DFT results

When Ho1 Ir1 (Pm-3m) is measured, the formation enthalpy is -161 kJ/mol, or -0.836 eV/atom (298 K, high temperature calorimetry).
Task: estimate the r2SCAN+D3 result for Ho1 Ir1 (Pm3̄m, No. 221).
Answer: heat of formation -0.97 eV atom⁻¹

Experimentally, GeI2 (P-3m1) has a formation enthalpy of -88.002 kJ/mol, or -0.30403 eV/atom (298 K).
Q: What does rVV10 give for 1T-germanium(II) iodide?
A: The heat of formation is -0.37 eV atom⁻¹.

Task: estimate the r2SCAN+rVV10 result for Cu3 Li1 S4 Ti1 (P4̄3m, No. 215).
Answer: heat of formation -0.96 eV atom⁻¹

When BaY2CuO5 (Pnma) is measured, the formation enthalpy is -2656 kJ/mol (orthorhombic Pnma, 298 K, dissolution calorimetry).
Q: What does DFT-PBEsol give for Y-211 (BaY₂CuO₅) (Pnma, No. 62)?
A: The heat of formation is -2.79 eV atom⁻¹.

Q: What does rVV10 give for C1 S1 Ti2 (P6₃/mmc, No. 194)?
A: The heat of formation is -1.24 eV atom⁻¹.

Task: estimate the B3LYP result for Mn1 O4 Pb2 (P4̄2₁c, No. 114).
Answer: heat of formation -1.51 eV atom⁻¹

Experiment gives MgS (Fm-3m) a formation enthalpy of -1.83 eV/atom (298 K).
Task: estimate the DFT-PBEsol result for zinc blende magnesium monosulfide.
Answer: heat of formation -1.41 eV atom⁻¹

Measurements on Mo3Ga (Pm-3n) find a formation enthalpy of -66.4 kJ/mol (powder, high-temperature direct synthesis calorimetry).
Q: What does vdW-DF3-opt2 give for A15 Mo3Ga (Pm-3n)?
A: The heat of formation is -0.15 eV atom⁻¹.

Experiment gives Co2FeGa (Fm-3m) a formation enthalpy of -103.2 kJ/mol (powder, 298 K, high-temperature direct synthesis calorimetry).
Q: What does BLYP give for Heusler Co₂FeGa?
A: The heat of formation is -0.14 eV atom⁻¹.

In experiments on As2O3 (P21/c), the formation enthalpy is -313 kcal/mol for As4O6 (monoclinic, 298 K).
Task: estimate the r2SCAN+rVV10 result for claudetite (diarsenic trioxide) (P2₁/c, No. 14).
Answer: heat of formation -1.30 eV atom⁻¹

Experimentally, ZnTe (F-43m) has a formation enthalpy of -117.57 kJ/mol, or -0.60927 eV/atom.
Task: estimate the PBE+D3 result for ZnTe (F-43m).
Answer: heat of formation -0.38 eV atom⁻¹

When ICl (P21/c) is measured, the formation enthalpy is -8.44 kcal/mol (α, 298 K).
Task: estimate the revPBE+D3 result for ICl (P21/c).
Answer: heat of formation -0.23 eV atom⁻¹